Calculated properties

HfIrNi in Cmcm by DFT-HSE06 (remark: without LO-TO splitting) => ω_max(Γ) 259 1/cm
tetragonal LuCu2O4 in I41/a, -1% uniaxial strain parallel to [001] by DFT-r2SCAN => density of states within about 0.4 eV of the Fermi energy 0.243 states/eV per atom, spin polarization near the Fermi level 88.77 %, largest atomic spin magnetic moment 0.322 μB, E_strain 1.220 meV per atom, σ_uniaxial (tensile > 0) -3.437 GPa
orthorhombic HfMoWN3 in Imm2, under 2.5 GPa pressure by rev-vdW-DF2 => density of states within about 0.2 eV of the Fermi energy 0.528 states/eV per atom
triclinic C10H7Sb3 in P-1 by r²SCAN+D3(BJ) => mean atomic volume 15.1 Å3/atom
tetragonal Cs2Cd2SbBi in P4mm by DFT (LDA) => density of states within about 0.2 eV of the Fermi energy 0.111 states/eV per atom
orthorhombic LaMn2Si2N in Cmmm, +1% uniaxial strain parallel to [100] by TM => total magnetic moment per atom 0.00 μ_B/atom
tetragonal Fe6NiIrAl8 in I4/mmm by DFT-PBEsol => mean atomic volume 11.8 Å3/atom
rhombohedral SnS2 in R-3m, +1.2% uniaxial strain parallel to [1-100] by DFT (LDA) => E_strain 1.139 meV per atom, σ_uniaxial (tensile > 0) 1.355 GPa
Mo4Al in I4/m by DFT-r2SCAN => bulk modulus K 233 GPa
TaO2 in P-3m1 by r²SCAN+rVV10 => formation enthalpy -2.50 eV atom⁻¹
tetragonal Ba2Ga3Al4Ge in P-4m2, +3% (001) biaxial strain by vdW-DF-cx => density of states within about 0.2 eV of the Fermi energy 0.281 states/eV per atom
rhombohedral BiAsSe3 in R3m by PET-OMAD-S (machine-learned potential) (remark: doubtful: it includes the strain energy of another functional's geometry) => formation enthalpy -0.23 eV atom⁻¹
orthorhombic NbRuCoPt in Pmmm by DFT-HSE06 => computed E_gap 0.00 eV
Ni5Al6 in Immm by BEEF-vdW => density of states within about 0.4 eV of the Fermi energy 0.414 states/eV per atom
trigonal NaLi2LaBi2 in P-3m1 by DFT-PBEsol (remark: without LO-TO splitting) => ω_max(Γ) 336 1/cm
rhombohedral Pb4SnSe3Te2 in R3m, +0.75% (11-20) biaxial strain by DFT-r2SCAN (remark: doubtful: the cells may differ in a second way, such as a distortion that only some of them made, so their differences needn't come from the stated change) => minimum first-shell distance around Sn 2.835 Å, longest Sn bond length in the first coordination shell 3.354 Å, out-of-plane strain ε_⊥ for the (11-20) orientation -0.294 %
Li5HCl4 in I4/mmm by DFT-HSE06 => mean atomic volume 15.6 Å3/atom
monoclinic Ti4Si2SnPb in P2/m by DFT-HSE06 (remark: without LO-TO splitting) => ω_max(Γ) 444 1/cm
orthorhombic InSeCl in Pmmn, fixed ScSeCl cell by r²SCAN50 => computed E_gap 4.00 eV
Cs2MoI3Br3 in P-3m1 by r²SCAN+rVV10 => density of states within about 0.4 eV of the Fermi energy 0.481 states/eV per atom, spin polarization near the Fermi level 76.44 %, largest atomic spin magnetic moment 1.939 μB
MnCo2Pb in Fm-3m by DFT-r2SCAN => formation enthalpy 0.17 eV atom⁻¹
trigonal Nb4V2Mo3 in P-3m1 by OFR2 => density of states within about 0.2 eV of the Fermi energy 1.069 states/eV per atom
tetragonal Rb2NaLaF6 in I4/m by DD-PBE0 => computed lowest direct band-gap energy E_dir 11.74 eV
rock salt TaC in Fm-3m, -2.4% (111) biaxial strain by LAK => mean atomic volume 11.0 Å3/atom [measured: unstrained TaC (Fm-3m): volume = 11.04 Å³/atom (diffraction)]
orthorhombic V4CdO10 in Amm2, +1.5% uniaxial strain parallel to [001] by DFT-r2SCAN => longest Cd bond length in the first coordination shell 2.217 Å, mean transverse strain ε_trans -0.187 %
Ti2Fe2Rh2GaAl in P-4m2, +2.25% shear strain between [100] and [001] by DFT-r2SCAN (remark: doubtful: the gap is so narrow that the bands may be crossed or inverted) => computed lowest direct band-gap energy E_dir 0.138 eV
orthorhombic ordered Ga0.625Al0.375P in Amm2, -3% [001] uniaxial strain, lateral dimensions fixed by DFT (LDA) => computed lowest direct band-gap energy E_dir 1.218 eV
cubic Sr6Al2O in Fm-3m, fixed Sr6In2O cell by TM => density of states within about 0.2 eV of the Fermi energy 1.232 states/eV per atom
rhombohedral IrNi2Si4 in R-3m by DFT-r2SCAN => bulk modulus K 177 GPa
rhombohedral HfV3O6 in R-3, -1.6% (0001) biaxial strain by DFT-HSE06 => lattice parameter along the a axis 7.615 Å, unit-cell parameter c 13.76 Å, ρ 6.161 g/cm³, mean NN distance 1.892 Å, minimum first-shell distance around V 1.857 Å, longest V bond length in the first coordination shell 2.215 Å
MnSn2O2Cl2 in C2/m, spins 120° spiral by B3LYP => computed E_gap 3.69 eV
orthorhombic LiCN in Pnma, [001]–[010] shear strain: +2.4% by LAK => computed E_gap 6.15 eV